Simulation summary

At the GGA-PBEsol level, ThPb2 (No. 129) (remark: without LO-TO splitting) shows a highest Γ-point phonon frequency of 117 1/cm.
At the WC level, BaPbN2C2S2Cl2 (No. 6) (under uniaxial strain of -0.8% in the [010] direction) shows an E_strained − E_unstrained of 0.124 meV atom⁻¹ and a σ (uniaxial, tension positive) of -0.228 GPa.
According to PBEsol0, Y2ScAlO6 (No. 187) has a calculated minimum vertical band gap of 5.561 eV.
At the PET-MAD-S 1.6 (machine-learned potential) level, Ti8CN3 (No. 10) (under uniaxial strain of +1.5% in the [010] direction) shows a volume of 12.6 Å³/atom.
At the GGA-PBE level, Cu2InScO4 (P-31m) shows an electron effective mass of 0.62 mₑ.
At the optB88-vdW level, Hf4Se7Te (No. 8) shows a hole effective mass mh* harmonically averaged over directions of 0.250 mₑ.
At the r2SCAN+D3(BJ) level, TiMo3S8 (No. 187) (-2% (0001) biaxial strain) (remark: doubtful: the average over energy may be far from the value at the Fermi level itself, and can even change the other way) shows an electronic density of states near the Fermi level (within about 0.4 eV) of 0.111 states/eV per atom.
According to TPSS, TaCuAl2 (No. 139) ([100]–[001] shear strain: +3.38%) has an electronic density of states near the Fermi level (within about 0.2 eV) of 1.104 states/eV per atom and an average Fermi velocity of 2.731 10⁵ m/s.
According to GGA-PBEsol, AgCrS2 (R3m) (+2% biaxial strain in the (0001) plane) has a net magnetic moment μ of 0.75 μB/atom.
According to LAK, antiperovskite Mn3ZnC (Pm-3m) (spins ferromagnetic) has an electronic density of states near the Fermi level (within about 0.4 eV) of 0.388 states/eV per atom, a spin polarization near EF of -7.91 % and a highest spin moment of any atom of 3.372 μB. When Mn3ZnC (cubic, Pm-3m) is measured, the ordered moment is 1.6 μB (for Mn, ferromagnetic cubic phase, between 233 K and 380 K).
According to DFT-LDA, hexagonal close-packed osmium (under 5 GPa) has an electronic density of states near the Fermi level (within about 0.2 eV) of 0.585 states/eV per atom and an average Fermi velocity of 8.076 10⁵ m/s.
According to PW91, ScNbVMo (No. 6) (under uniaxial strain of +1.5% in the [100] direction) has an electronic density of states near the Fermi level (within about 0.2 eV) of 1.301 states/eV per atom and an average Fermi velocity of 2.813 10⁵ m/s.
At the PET-OMAD-S (machine-learned potential) level, YInAl2N4 (No. 12) shows a ΔEf of -0.98 eV atom⁻¹.
According to LAK, cotunnite-type SrH2 (Pnma) has a calculated band gap Eg of 3.78 eV.
According to DFT-LDA, rutile TiO2 (P42/mnm) (+0.75% biaxial strain in the (100) plane) has an E_strained − E_unstrained of 1.073 meV atom⁻¹ and an average of the two in-plane principal stresses (tension taken as positive) of 2.361 GPa.
At the PBE+D3(BJ) level, laitakarite (Bi4Se3) (R-3m) (-0.8% biaxial strain in the (0001) plane) shows an E_strained − E_unstrained of 0.889 meV atom⁻¹ and an average of the two in-plane principal stresses (tension taken as positive) of -0.589 GPa.
At the mBJ level, scandium niobate (No. 115) (under 12 GPa) shows a hole effective mass mh* harmonically averaged over directions of 1.242 mₑ.
According to GGA-PBE, Au2Ta2P3Cl3 (No. 38) has an electronic density of states near the Fermi level (within about 0.2 eV) of 0.395 states/eV per atom.
At the r²SCAN level, MoZn3 (No. 221) shows a VRH Poisson's ratio of 0.259, a longitudinal sound velocity vl (polycrystalline) of 5.594 km s⁻¹, a polycrystalline transverse sound velocity of 3.188 km s⁻¹ and a Debye temperature derived from elastic moduli of 437.8 K.
At the PET-OMAD-S (machine-learned potential) level, Li6CuZn (P-6m2) shows a volume of 15.6 Å³/atom.
According to PET-OMAD-S (machine-learned potential), LaSc3N4 (No. 65) (Cmmm ordered phase) has a volume of 12.9 Å³/atom.
At the mBJ level, NaBiPb2O6 (No. 99) (with the lattice vectors of NaBiZr2O6) shows a calculated band gap Eg of 0.69 eV.
At the GGA-PBEsol level, CuAlO2 (Pna21) (+1% biaxial strain in the (010) plane) shows a volume of 11.0 Å³/atom. Experimentally, unstrained CuAlO2 (R-3m) has a volume of 10.04 Å³/atom (diffraction).
According to EAM (force field), CoNi3Al4 (No. 166) (-1.5% (0001) biaxial strain) has an E_strained − E_unstrained of 6.052 meV atom⁻¹ and an average of the two in-plane principal stresses (tension taken as positive) of -5.720 GPa.